Calculated properties

Calculations on Ba2Si3O8 (space group P21) with DFT-HSE06 yield a m$_{e}$* of 0.46 m₀.

With WC, we obtain for NbSn$_{2}$S$_{2}$Se$_{4}$ (space group P3m1) (+2.4% biaxial strain in the (0001) plane, other dimensions held) a N(E) within ~0.2 eV of E$_{F}$ of 0.642 states/eV per atom.

With MACE-MPA-0 (machine-learned potential), we obtain for ZnWN$_{2}$ (space group P6$_{3}$mc) (at 10 GPa) an atomic volume of 10.3 A^3/atom.

With DFT-r2SCAN, we obtain for silver gallium telluride (space group Amm2) an atomic volume of 31.2 A^3/atom. When AgGaTe2 (I-42d) is measured, the volume is 29.51 Å³/atom (diffraction).

Calculations on HfMn$_{2}$Ni$_{9}$ (space group P4/mmm) (-1.5% uniaxial strain along [100]) with PET-OMat-S (machine-learned potential) yield an atomic volume of 11.8 A^3/atom.

Calculations on PbAs$_{2}$S$_{4}$ (space group R$\bar{3}$m) with DFT (LDA) (remark: without LO-TO splitting) yield a top zone-centre optical mode of 302 1/cm.

With GW (G₀W₀@r2SCAN), we obtain for sulfur(IV) oxide (space group Aea2) (+2% uniaxial strain along [010]) a calculated direct band gap of 7.689 eV.

Calculations on Ti$_{2}$RuNi$_{2}$Pt$_{5}$ (space group P4/mmm) with DFT-r2SCAN yield a heat of formation of -0.44 eV atom⁻¹.

With DFT-PBEsol, we obtain for CuMnO2 (space group P-1) (+1% biaxial strain in the (001) plane) a net magnetic moment μ of 0.00 μB/atom.

With DFT-PBEsol, we obtain for Ni$_{8}$SbP$_{2}$ (space group C2/m) a N(E) within ~0.4 eV of E$_{F}$ of 0.547 states/eV per atom.

Calculations on Sr$_{2}$IrPt$_{3}$Al$_{4}$ (space group P$\bar{4}$m2) with DFT-HSE06 yield a calculated band-gap energy of 0.00 eV.

With DFT-HSE06, we obtain for Ta$_{3}$TiMn$_{8}$W$_{4}$ (space group Pm$\bar{3}$m) (remark: doubtful: it includes the strain energy of another functional's geometry) a heat of formation of 0.60 eV atom⁻¹.

With DFT-PBEsol, we obtain for Gd$_{2}$Rh$_{3}$Al (space group R$\bar{3}$m) a unit-cell parameter a of 5.581 angstrom, a lattice constant c of 11.67 angstrom, a crystal density of 10.29 g/cm³, a mean nearest-neighbor separation of 2.641 angstrom, a shortest bond length from Rh to its first coordination sphere of 2.526 angstrom and a longest Rh bond length in the first coordination shell of 3.175 angstrom.

Calculations on Pt$_{6}$GaGe (space group I$\bar{4}$2m) with DFT-r2SCAN yield an atomic volume of 15.1 A^3/atom.

Calculations on BaSrRhPb (space group R3m) (on the lattice of BaSrRhGe) with DFT-r2SCAN yield a mean nearest-neighbor separation of 2.931 angstrom and an average distance from the Pb site to its 3 nearest neighbors of 2.657 angstrom.

With SG4, we obtain for La4AsSe7 (space group P-4m2) a heat of formation of -1.71 eV atom⁻¹.